Calculated properties

According to r²SCAN+D3(BJ), Li4TeSeS4 (C2/m) has a me* of 0.38 m₀.

At the LDA+SOC level, MgGeF4 (Amm2) shows a me* of 0.49 m₀.

According to SOGGA, MgHfPd2 (Fm-3m) has a lowest zone-centre optic mode frequency (negative when imaginary) of 105.8 1/cm.

According to PBE0, PbCd5Te3S3 (P1) (remark: doubtful: it includes the strain energy of another functional's geometry) has a mixing enthalpy with respect to R3 PbCd5S6 and R3 PbCd5Te6 of -1.171 meV/atom.

At the LDA level, Ca2InCuP2 (P-6m2) (remark: without LO-TO splitting) shows a highest optical phonon frequency at Γ of 362 1/cm.

At the r²SCAN level, Ba2SrZn (Cmm2) shows a cell volume per atom of 47 Å^3/atom.

According to HSE06, Mg2Y2AgAu3 (I4mm) (remark: without LO-TO splitting) has a highest optical phonon frequency at Γ of 224 1/cm.

According to HSE06, NaBaLaBr6 (P3) has a cell volume per atom of 31 Å^3/atom.

According to r²SCAN, La3LuS4F4 (Imm2) has a crystallographic density Dx of 5.878 g/cm3, a mean nearest-neighbor separation of 2.523 angstrom, an a of 4.107 angstrom, a b-axis lattice constant of 15.46 angstrom, a c of 7.082 angstrom and a mean bond length at the La site for 3-fold coordination of 2.399 angstrom.

At the BEEF-vdW level, SrMg3S4 (Cmmm) shows a cell volume per atom of 20 Å^3/atom.

According to HSE06, Hf4Al3 (P6/mmm) has a computed VBM–CBM gap of 0.0 eV.

At the WC level, NbRuSi (P-6m2) (same cell size and shape as NbRuGe) shows a density of states N(E) averaged over approximately EF ± 0.2 eV of 0.554 states/eV per atom and a Fermi velocity averaged over the Fermi surface of 5.199 10⁵ m/s.

According to LDA, C2HgN2 (I-42d) (at 2 GPa) has a computed VBM–CBM gap of 4.3 eV.

At the PBEsol level, Ca2La2IrRu3Sn4 (Fmm2) shows a formation energy of -0.5 eV per atom.

According to PET-MAD-S 1.6 (machine-learned potential), In3Ga2AsP4 (R3m) has a modulus of rigidity (Hill average) of 35.00 GPa, a polycrystalline Young's modulus (Hill) of 89.30 GPa, a second-order elastic constant C11 of 116.4 GPa, a second-order elastic constant C12 of 42.43 GPa, a second-order elastic constant C13 of 35.86 GPa and a second-order elastic constant C33 of 137.1 GPa.

According to HSE06, Zr3Pd4As4 (I-42m) has a cell volume per atom of 20 Å^3/atom.

At the AM05 level, Ti4C2SbP (P-6m2) (remark: doubtful: it includes the strain energy of another functional's geometry) shows a formation energy of -0.9 eV per atom.

According to PBEsol, manganese aluminum boride MAB phase has a density of states N(E) averaged over approximately EF ± 0.2 eV of 0.537 states/eV per atom, a spin polarisation in the vicinity of the Fermi level of 19.95 % and a highest spin moment of any atom of 0.357 Bohr magnetons. When it is measured, the ordered moment is 0.71 μB (for Mn, 1.6 K, neutron powder diffraction).

According to r²SCAN, LaNiAl3 (I-4m2) has a crystallographic density Dx of 4.750 g/cm3, a mean nearest-neighbor separation of 2.679 angstrom, an a of 4.266 angstrom, a c of 10.70 angstrom and an average distance from the Al site to its first coordination shell of 2.542 angstrom.

According to DD-PBE0, SiAsH (P3m1) has a computed lowest direct band-gap energy E_dir of 3.670 eV.

At the rVV10 level, Mg2BrI3 (Pm) (+3% uniaxial strain along [010], other dimensions held) shows a lowest zone-centre optic mode frequency (negative when imaginary) of 56.68 1/cm.

At the MACE-MPA-0 (machine-learned potential) level, V8Pd (I4/mmm) shows a second-order elastic constant C44 of 44.80 GPa, a Poisson's ratio (Voigt–Reuss–Hill average) of 0.376, a polycrystalline longitudinal sound velocity of 6.021 km s⁻¹, a S-wave velocity of the polycrystalline material of 2.682 km s⁻¹ and a Debye temperature from elastic wave velocities of 378.4 K.

At the r²SCAN level, Ga4AlAsSb4 (R3m) shows a lowest zone-centre optic mode frequency (negative when imaginary) of 36.05 1/cm.

According to LDA, SrGeSO6 (P312) has a computed lowest direct band-gap energy E_dir of 3.870 eV.

At the PBEsol level, La2Ge2S (R-3m) shows a formation energy of -1.3 eV per atom.

At the HISS level, LiY2AuO2Te2 (P-4m2) (uniaxial strain ∥ [100]: +2.4%, transverse dimensions constant) shows a computed lowest direct band-gap energy E_dir of 2.276 eV, an energy relative to the unstrained structure of 5.086 meV/atom and a uniaxial stress σ (positive in tension) of 3.371 GPa.

At the PET-MAD-S 1.6 (machine-learned potential) level, Ga4AlN2P3 (R3m) shows a lowest zone-centre optic mode frequency (negative when imaginary) of 64.30 1/cm.

At the PBEsol+SOC level, Sc2IrCu (Fm-3m) shows a density of states N(E) averaged over approximately EF ± 0.2 eV of 0.577 states/eV per atom.

According to PET-OMat-S (machine-learned potential), In2Al2PSb3 (R3m) ((0001) biaxial strain, ε = -3%) has a lowest zone-centre optic mode frequency (negative when imaginary) of 25.56 1/cm.

According to r²SCAN, Co9Cu2Pd (Immm) has a cell volume per atom of 11 Å^3/atom.

According to MACE-MPA-0 (machine-learned potential), Ca3MnCuO5 (Imm2) has a cell volume per atom of 13 Å^3/atom.

According to SOGGA11, VNi2Si2 (P4/mbm) has a density of states N(E) averaged over approximately EF ± 0.2 eV of 0.824 states/eV per atom.